Simulation summary

[r²SCAN+rVV10] ordered Ta₀.₂₅Nb₀.₇₅As (C2, monoclinic) (remark: doubtful: it includes the strain energy of another functional's geometry): formation energy from the elements = -0.76 eV/atom
[GGA-PBEsol] BaCuAuF₆ (C2, monoclinic): polycrystalline shear wave velocity = 1.691 km/s, elastic-constant Debye temperature TD = 225.1 K
[r²SCAN+rVV10] ZrZnIn (P6₃/mmc, hexagonal): N(E) within ~0.2 eV of EF = 0.804 states/eV per atom
[r²SCAN] MgScZr (I4mm): room-temperature resistivity = 43.4 uOhm cm
[HSE06] orthorhombic nickel germanide, biaxially strained by -0.8% in the (010) plane: cell volume per atom = 13.1 Å³/atom; vs lab value: unstrained NiGe (Pnma): volume = 13.40 Å³/atom (diffraction)
[mBEEF] YLuGe₂O₇ (C2, monoclinic) (remark: doubtful: the cells may differ in a second way, such as a distortion that only some of them made, so their differences needn't come from the stated change): calculated VBM–CBM gap = 4.77 eV
[r²SCAN] Zr₂TiSiO₈ (C222, orthorhombic): volumetric mass density = 4.430 g cm⁻³, mean nearest-neighbour distance = 1.877 angstrom, lattice parameter a = 5.390 angstrom, b lattice parameter = 9.960 angstrom, c-axis lattice parameter = 5.396 angstrom, average nearest-neighbor distance at the 6-coordinate Si site = 1.827 angstrom
[HSE06] Ta4Nb3 (P6/mmm), -3.6% biaxial strain in the (0001) plane, other dimensions held (remark: without LO-TO splitting): highest-frequency Γ mode without LO–TO splitting = 362 cm-1
[HSE06] PbHg₂MgTe₄ (I-4, tetragonal): lowest zone-center optical phonon frequency (negative if imaginary) = 23.55 cm-1
[r²SCAN] LiLuSi₂O₆ (R-3, rhombohedral): static k value = 10.7
[HISS] LiSe8 (P-1): N(E) within ~0.2 eV of EF = 0.167 states/eV per atom
[HSE03] silver selenide (Ag₂Se) (P-3m1, trigonal) (remark: without LO-TO splitting): highest-frequency Γ mode without LO–TO splitting = 105 cm-1
[r²SCAN] Ga₃BP₄ (R3m, rhombohedral), uniaxial strain ε = +2% along [0001] (remark: without LO-TO splitting): highest-frequency Γ mode without LO–TO splitting = 701 cm-1
[r²SCAN] Mg₃CdZn₂Se₆ (P3m1, trigonal): lowest zone-center optical phonon frequency (negative if imaginary) = 27.47 cm-1, mean κ_lat (T = 300 K) = 7.042 W/m-K, in-plane (⊥ c) lattice thermal conductivity at 300 K = 8.645 W/m-K, average lattice thermal conductivity of the isotopically pure crystal at 300 K = 7.400 W/m-K
[HSE06] LaMnSi₂ (Cmcm, orthorhombic): N(E) within ~0.2 eV of EF = 0.219 states/eV per atom, spin polarization near the Fermi level = 0.32 %, largest on-site spin moment = 4.133 μB; vs lab value: ordered moment = 2.07 μB (for Mn, 2 K, neutron powder diffraction)
[GGA-PBEsol] In2O3 (Pbcn), -1.5% biaxial strain in the (010) plane: cell volume per atom = 12.1 Å³/atom; vs lab value: unstrained In2O3 (R-3c): volume = 12.61 Å³/atom (diffraction)
[PET-MAD-S 1.6 (machine-learned potential)] ZnY₂ (P4/mmm, tetragonal) (remark: without LO-TO splitting): highest-frequency Γ mode without LO–TO splitting = 148 cm-1
[rev-vdW-DF2] Zr₂PdAl₃ (R-3m, rhombohedral): cell volume per atom = 17.3 Å³/atom
[GFN1-xTB (tight binding)] SnSi₆C (Pm, monoclinic), biaxially strained by -0.75% in the (100) plane: cell volume per atom = 19.3 Å³/atom
[rVV10] PdSe₂Br₂Cl₄ (P-1, triclinic) (remark: without LO-TO splitting): highest-frequency Γ mode without LO–TO splitting = 355 cm-1
[GGA-PBEsol] TiAuIn2 (P4/mmm), -1.2% uniaxial strain along [001]: lowest zone-center optical phonon frequency (negative if imaginary) = 59.18 cm-1
[r²SCAN] GaAl2BN4 (I-4): cell volume per atom = 9.4 Å³/atom
[GGA-PBEsol] Cs₄AgI₃ (Cmmm, orthorhombic), pressurized to 8 GPa: cell volume per atom = 36.3 Å³/atom
[GGA-PBEsol] Mg2HfO4 (C2/m), -0.75% biaxial strain in the (100) plane: static k value = 13.4
[r²SCAN+D3(BJ)] Nb₃S₂ (I4/mmm, tetragonal): lowest zone-center optical phonon frequency (negative if imaginary) = 83.05 cm-1
[LDA (VWN)] Sc₂NS (R-3m, rhombohedral): calculated VBM–CBM gap = 0.00 eV
[r²SCAN] Ca₂Hf₃O₈ (C2/m, monoclinic), +0.75% shear deformation between [100] and [010]: calculated smallest direct gap = 4.885 eV
[r²SCAN] FrTlInCl₃ (Cmmm, orthorhombic): direction-averaged hole mass mh (harmonic mean) = 0.724 m_0, max. Γ phonon freq. (computed cell) = 153.9 cm-1
[SevenNet-l3i5 (machine-learned potential)] TiV₂N (P4/nmm, tetragonal): C44 = 38.19 GPa, Voigt-Reuss-Hill Poisson ratio ν_VRH = 0.340, polycrystalline longitudinal elastic wave velocity vl = 6.892 km/s, polycrystalline shear wave velocity = 3.392 km/s, elastic-constant Debye temperature TD = 497.5 K
[HSE06] Ca2Cu3Sn (R-3m), on the lattice of Ca2Pt3Sn: N(E) within ~0.2 eV of EF = 0.382 states/eV per atom
[LDA] antiperovskite Sr₃SnO, biaxially strained by -2.4% in the (001) plane (remark: without LO-TO splitting): highest-frequency Γ mode without LO–TO splitting = 314 cm-1
[MS-PBEl] TiTaW₂ (Pmmm, orthorhombic): N(E) within ~0.2 eV of EF = 1.200 states/eV per atom, average Fermi velocity = 4.589 10⁵ m/s